[DFT-PBE] HgZnGaAs2 (P2/m): average volume per atom = 22.2 Å³ per atom
[PET-OMat-S (machine-learned potential)] Sn4Pb4CuAu (C2), (001) plane strained biaxially by +1%: average volume per atom = 27.8 Å³ per atom
[DFT-PBEsol] Mo2VCsO8 (P-3m1), under 2 GPa pressure: average volume per atom = 17.3 Å³ per atom [experiment: Mo2VCsO8 (P-3m1) at ambient pressure: volume 18.45 Å³/atom (diffraction)]
[CHGNet 0.3.0+D3(BJ) (machine-learned potential)] 1T-HfSe2 (P-3m1): average volume per atom = 23.9 Å³ per atom
[MACE-MPA-0 (machine-learned potential)] Ni3Pt2Fe3 (P4mm), -1.5% axial strain in the [110] direction: average volume per atom = 12.7 Å³ per atom
[DFT-PBEsol] ordered Hg0.25Zn0.75S0.5Te0.5 (P3m1), (0001) plane strained biaxially by -3%: average volume per atom = 24.1 Å³ per atom
[r2SCAN+rVV10] CdI2-type CoI2 (remark: not the ground state): average volume per atom = 30.8 Å³ per atom
[DFT-PBE] CrSi2 (P6_422), under 1.5 GPa pressure: average volume per atom = 11.8 Å³ per atom [experiment: CrSi2 (P6422) at ambient pressure: volume 12.02 Å³/atom (diffraction)]
[DFT (LDA)] In4BaSi3 (P4/mmm): average volume per atom = 24.3 Å³ per atom
[DFT-PBE] cubic perovskite ZrBaO3, (110) plane strained biaxially by -0.8%: average volume per atom = 15.0 Å³ per atom [experiment: unstrained ZrBaO3 (Pm-3m): volume 14.73 Å³/atom (diffraction)]
[DFT-PBE] FeCo (Cmme): average volume per atom = 11.4 Å³ per atom [experiment: FeCo (Pm-3m): volume 11.66 Å³/atom (diffraction)]
[GFN1-xTB (tight binding)] GaAs (P6_3/mmc): average volume per atom = 19.8 Å³ per atom [experiment: GaAs (F-43m): volume 22.59 Å³/atom (diffraction)]
[PBE+D3(BJ)] B4N3P (P-6m2): average volume per atom = 10.7 Å³ per atom
[PET-OMat-S (machine-learned potential)] ThGeSe (I4/mmm), -2.4% uniaxial strain along [100]: average volume per atom = 24.1 Å³ per atom
[PET-OMat-S+D3(BJ) (machine-learned potential)] InSc2Ga3N6 (P3m1): average volume per atom = 10.6 Å³ per atom
[PET-OMat-S (machine-learned potential)] ordered Hf0.5Ti0.5GeSi (F222), -1% axial strain in the [100] direction: average volume per atom = 16.1 Å³ per atom
[PET-OMAD-S (machine-learned potential)] ordered Si0.5Ge0.5 (R-3m), +0.5% axial strain in the [0001] direction: average volume per atom = 21.3 Å³ per atom
[MACE-MPA-0 (machine-learned potential)] Sn2Cu3Ni3 (Pm), -1% axial strain in the [100] direction: average volume per atom = 13.5 Å³ per atom
[DFT-PBEsol] AgCuN (Cmce): average volume per atom = 13.2 Å³ per atom
[MACE-MPA-0 (machine-learned potential)] H3Cu2O3Cl (R-3m), (10-10) plane strained biaxially by +2.4%: average volume per atom = 11.3 Å³ per atom [experiment: unstrained H3Cu2O3Cl (R-3m): volume 10.50 Å³/atom (diffraction)]
[GFN1-xTB (tight binding)] CaF2-type NiSi2, -1.2% axial strain in the [001] direction: average volume per atom = 15.0 Å³ per atom [experiment: unstrained NiSi2 (Fm-3m): volume 13.17 Å³/atom (diffraction)]
[PET-OMat-S (machine-learned potential)] Ge3Si3N8 (P-6), -0.8% biaxial strain in the (0001) plane: average volume per atom = 11.5 Å³ per atom
[DFT-PBEsol] TiGeO4 (Cmmm): average volume per atom = 9.9 Å³ per atom
[DFT-PBEsol] LuLaRu6Si4 (P6/mmm): average volume per atom = 15.9 Å³ per atom